DFT results

- SrPb2WO6 (space group I4/m): r2SCANh volume per atom 14.9 Å3/atom
- Sr2NiPoO6 (space group P21/c): r2SCAN+U mass density 6.77 g/cm^3, energy relative to competing phases -13 meV/atom
- RuRh2B3 (space group P63/mmc): r2SCAN meta-GGA volume per atom 10.1 Å3/atom
- F7KLu2 (space group Cmmm): PBEsol, harmonic lowest Γ-point optical phonon frequency (PBEsol, negative if imaginary) 63 cm⁻¹, PBEsol wavenumber of the highest mode at q = 0 with no LO-TO correction 462 cm⁻¹, minimum phonon wavenumber over wave vectors that double the unit cell (DFT-PBEsol, negative when imaginary) 23 cm⁻¹, GGA-PBEsol frequency of the leading phonon instability (negative, 0 if absent) 0 cm⁻¹, highest phonon frequency calculated with PBEsol 530 cm⁻¹, average phonon frequency (PBEsol) 234 cm⁻¹
- I6K2Tc (space group Fm-3m): r2SCAN meta-GGA mass density 4.25 g/cm^3, energy relative to competing phases 21 meV/atom, cohesive energy 2.62 eV/atom
- CoO3Pr (space group P63mc): DFT (PBE) volume per atom 11.9 Å3/atom [measured: CoO3Pr (Pm-3m): volume = 10.80 Å³/atom (diffraction)]
- Ti2Cu5In (space group P4/mmm): r2SCAN meta-GGA volume per atom 14.2 Å3/atom
- LiOH·2H2O (space group P1): r2SCAN+D4 mass density 1.57 g/cm^3, energy relative to competing phases 31 meV/atom